compound & symmetry & system & method & result & experimental value \\
\hline
Cd5 S5 Se1 Zn1 & #156 & - & vdW-DF2 & calculated smallest direct gap 1.200 eV & - \\
B1 Ga5 P6 & #25 & using the Ga5BAs6 cell parameters & DFT (PBEsol) & calculated smallest direct gap 0.976 eV & - \\
CuAl4GaO8 & R3m & - & AM05 & calculated smallest direct gap 0.480 eV & - \\
Cs1 Hg2 Rb1 S4 Tl2 & #3 & (001) in-plane biaxial strain of +1% & hybrid DFT (HSE06) & calculated smallest direct gap 2.255 eV & - \\
cubic perovskite BaZrO3 & - & +2% uniaxial strain parallel to [001] & B3PW91 & calculated smallest direct gap 5.147 eV & unstrained BaZrO3 (cubic perovskite, Pm-3m): smallest direct gap = 4.89 eV (UV-visible transmittance) \\
SnZrGe2O7 & C2 & - & B3LYP & calculated smallest direct gap 4.592 eV & - \\
O4 Si1 Sn1 & #30 & - & hybrid DFT (HSE06) & calculated smallest direct gap 4.613 eV; shear modulus (Hill average) 69.95 GPa; Young's modulus (Hill average) 186.0 GPa; Poisson's ratio (Hill average) 0.330; longitudinal speed of sound in a polycrystal 6.774 km/s; transverse speed of sound in a polycrystal 3.414 km/s & - \\
half-Heusler LiZnN & - & - & DFT (LDA) & calculated smallest direct gap 0.762 eV & band gap = 1.98 eV (photoacoustic spectroscopy) \\
Ge3 Se1 Sn1 Te3 & #6 & - & HISS & calculated smallest direct gap 0.990 eV & - \\
Br1 K2 Na1 O1 & #123 & - & hybrid DFT (HSE06) & calculated smallest direct gap 2.486 eV & - \\
stishovite (SiO2) & #136 & - & hybrid DFT (HSE06) & calculated smallest direct gap 7.674 eV & optical gap = 8.75 eV (single crystal, 290 K, optical absorption threshold) \\
orthorhombic SiS2 & #72 & -3% uniaxial strain parallel to [100] & DD-RSH-CAM & calculated smallest direct gap 5.673 eV & - \\
In3Al4P4As3 & R3m & - & DFT (r2SCAN) & calculated smallest direct gap 1.232 eV & - \\
Li1 Lu1 S2 & #141 & - & hybrid DFT (HSE06) & calculated smallest direct gap 2.991 eV & - \\
Ge2 S1 Te1 & #8 & (001) in-plane biaxial strain of -0.5% & DFT (LDA) & calculated smallest direct gap 0.462 eV & - \\
Cd1 Mg2 Se5 Zn2 & #160 & - & DD-RSH-CAM+SOC & calculated smallest direct gap 2.719 eV & - \\
Ga1 In2 N4 Sc1 & #12 & - & optB86b-vdW & calculated smallest direct gap 1.273 eV & - \\
Li2 S5 Sr2 Th1 & #12 & - & DFT (PBEsol) & calculated smallest direct gap 1.714 eV & - \\
H1 In1 O3 Sr2 & #107 & - & DD-r²SCANH & calculated smallest direct gap 5.863 eV & - \\
NaZn2AlS4 & I-42m & - & DSH & calculated smallest direct gap 4.470 eV & - \\
corundum-type In2S3 & - & strained +4.5% in shear between [0001] and [1-100] & hybrid DFT (HSE06) & calculated smallest direct gap 1.694 eV; energy relative to the unstrained cell 2.926 meV/atom; shear stress 0.931 GPa & unstrained In2S3 (β, I41/amd): smallest direct gap = 2.03 eV (300 K, optical) \\
InGa5P6 & P-4m2 & - & mTASK & calculated smallest direct gap 2.487 eV & - \\
BaZrAs2O8 & C2/m & on the lattice of BaTiAs2O8 & DD-r²SCANH & calculated smallest direct gap 7.517 eV & - \\
Ba1 C1 O3 & #160 & (0001) in-plane biaxial strain of -0.5% & rev-vdW-DF2 & calculated smallest direct gap 4.749 eV & - \\
Be3 Cd1 Se7 Zn3 & #160 & - & vdW-DF3-opt2 & calculated smallest direct gap 1.175 eV & - \\
Y6MoO12 & R-3 & +3% uniaxial strain along [11-20] & HSEsol & calculated smallest direct gap 3.678 eV & - \\
Al1 F6 Li1 Rb2 & #225 & - & M08-HX & calculated smallest direct gap 12.80 eV & - \\
Ag1 Br4 Li3 & #121 & - & DFT (r2SCAN) & calculated smallest direct gap 3.858 eV & - \\
monoclinic InSe & #12 & - & DFT (LDA) & calculated smallest direct gap 0.874 eV & InSe (hexagonal layered): smallest direct gap = 1.4 eV \\
AgInGeSe4 & I-4 & - & DD-r²SCANH & calculated smallest direct gap 2.139 eV & - \\
Cs2KZrOH5 & I4mm & -0.5% uniaxial strain along [100] & DD-RSH-CAM+SOC & calculated smallest direct gap 5.349 eV & - \\
C2 Na1 Pt1 Rb1 & #156 & - & evGW0@r²SCAN & calculated smallest direct gap 1.136 eV & - \\